Calculated properties

Crystal & Space group & Case & Method & Remark & Result & measured \\
\hline
YF$_3$ & #221 & - & PBEsol & - & polycrystalline Poisson's ratio ν (Hill average) 0.329 & - \\
Pd & #225 & - & PBEsol & doubtful & polycrystalline Poisson's ratio ν (Hill average) 0.381; longitudinal sound velocity v$_l$ (polycrystalline) 4.794 km s⁻¹ & Poisson's ratio 0.39 (fcc), longitudinal speed of sound 4540 m/s, or 4.54 km/s (fcc, 293 K) \\
SnPb$_3$Te$_4$ & #221 & - & r2SCAN & - & polycrystalline Poisson's ratio ν (Hill average) 0.241; longitudinal sound velocity v$_l$ (polycrystalline) 3.229 km s⁻¹; isotropic aggregate V$_S$ 1.886 km s⁻¹; Debye characteristic temperature from elastic data 191.7 K & - \\
Sc4CN3 & Pm-3m & - & LDA & - & polycrystalline Poisson's ratio ν (Hill average) 0.213; longitudinal sound velocity v$_l$ (polycrystalline) 9.649 km s⁻¹; isotropic aggregate V$_S$ 5.824 km s⁻¹; Debye characteristic temperature from elastic data 857.5 K & - \\
cubic perovskite KCdF$_3$ & - & - & WC & - & polycrystalline Poisson's ratio ν (Hill average) 0.341; longitudinal sound velocity v$_l$ (polycrystalline) 4.723 km s⁻¹; isotropic aggregate V$_S$ 2.321 km s⁻¹; Debye characteristic temperature from elastic data 301.7 K & - \\
CaTiO3 & Pm-3m & on the lattice of SrTiO3 & optB88-vdW & - & polycrystalline Poisson's ratio ν (Hill average) 0.239; longitudinal sound velocity v$_l$ (polycrystalline) 8.650 km s⁻¹; isotropic aggregate V$_S$ 5.067 km s⁻¹; Debye characteristic temperature from elastic data 727.8 K & CaTiO3 (perovskite, Pnma): longitudinal speed of sound 8.84 km/s (isotropic aggregate); unstrained CaTiO3 (Pnma): Debye temperature 750 K (calorimetric, from low-temperature heat capacity); unstrained CaTiO3 (orthorhombic, Pnma): transverse speed of sound 5.07 km/s (polycrystal); unstrained CaTiO3 (perovskite, Pnma): Poisson's ratio 0.25 \\
MgO & #225 & - & PBE & - & polycrystalline Poisson's ratio ν (Hill average) 0.194; longitudinal sound velocity v$_l$ (polycrystalline) 9.401 km s⁻¹; isotropic aggregate V$_S$ 5.793 km s⁻¹; Debye characteristic temperature from elastic data 896.1 K & Poisson's ratio 0.18 (rock salt, 293 K), longitudinal speed of sound 9.709 km/s (rock salt, 293 K, Hill average of single-crystal constants, resonance), transverse speed of sound 6.041 km/s (periclase, single crystal, 298 K, isotropic average from single-crystal data), Debye temperature 950 K (from elastic constants, approximate value) \\
B3 AlSb & - & - & PBE & - & polycrystalline Poisson's ratio ν (Hill average) 0.253; H$_V$ (empirical estimate) 4.397 GPa; longitudinal sound velocity v$_l$ (polycrystalline) 4.638 km s⁻¹; isotropic aggregate V$_S$ 2.666 km s⁻¹; Debye characteristic temperature from elastic data 283.2 K & Poisson's ratio 0.26 (polycrystal, 298 K), Knoop hardness 4 GPa, longitudinal speed of sound 4.91 km/s, transverse speed of sound 2.84 km/s, Debye temperature 292 K (referred to 0 K) \\
NaCu2 & Fd-3m & - & r2SCAN & - & polycrystalline Poisson's ratio ν (Hill average) 0.277; longitudinal sound velocity v$_l$ (polycrystalline) 4.657 km s⁻¹; isotropic aggregate V$_S$ 2.585 km s⁻¹; Debye characteristic temperature from elastic data 346.2 K & - \\
rock-salt MgSe & #225 & - & PBEsol & - & polycrystalline Poisson's ratio ν (Hill average) 0.222; longitudinal sound velocity v$_l$ (polycrystalline) 5.428 km s⁻¹; isotropic aggregate V$_S$ 3.245 km s⁻¹; Debye characteristic temperature from elastic data 392.4 K & - \\
cubic PbHfO3 & Pm-3m & - & rSCAN & - & polycrystalline Poisson's ratio ν (Hill average) 0.276; longitudinal sound velocity v$_l$ (polycrystalline) 5.522 km s⁻¹; isotropic aggregate V$_S$ 3.070 km s⁻¹; Debye characteristic temperature from elastic data 423.0 K & - \\
antifluorite Rb2Te & Fm-3m & - & rev-vdW-DF2 & - & polycrystalline Poisson's ratio ν (Hill average) 0.302; longitudinal sound velocity v$_l$ (polycrystalline) 2.520 km s⁻¹; isotropic aggregate V$_S$ 1.343 km s⁻¹; Debye characteristic temperature from elastic data 120.0 K & - \\
Li$_6$CdCl$_8$ & #225 & - & r2SCAN & - & polycrystalline Poisson's ratio ν (Hill average) 0.239; longitudinal sound velocity v$_l$ (polycrystalline) 4.693 km s⁻¹; isotropic aggregate V$_S$ 2.747 km s⁻¹; Debye characteristic temperature from elastic data 342.0 K & - \\
SnSiO$_4$ & #216 & - & PBE & - & polycrystalline Poisson's ratio ν (Hill average) 0.400; longitudinal sound velocity v$_l$ (polycrystalline) 7.229 km s⁻¹; isotropic aggregate V$_S$ 2.950 km s⁻¹; Debye characteristic temperature from elastic data 350.6 K & - \\
cubic CsMnF3 & Pm-3m & - & PBEsol & not the ground state & polycrystalline Poisson's ratio ν (Hill average) 0.308; longitudinal sound velocity v$_l$ (polycrystalline) 4.688 km s⁻¹; isotropic aggregate V$_S$ 2.468 km s⁻¹; Debye characteristic temperature from elastic data 325.6 K & - \\
cubic Laves phase YAl$_2$ & - & - & r2SCAN & - & polycrystalline Poisson's ratio ν (Hill average) 0.192; longitudinal sound velocity v$_l$ (polycrystalline) 6.671 km s⁻¹; isotropic aggregate V$_S$ 4.120 km s⁻¹; Debye characteristic temperature from elastic data 497.1 K & Debye temperature 289 K (MgCu2 type, from Bloch-Grüneisen fit to resistivity, Bloch-Grüneisen resistivity fit) \\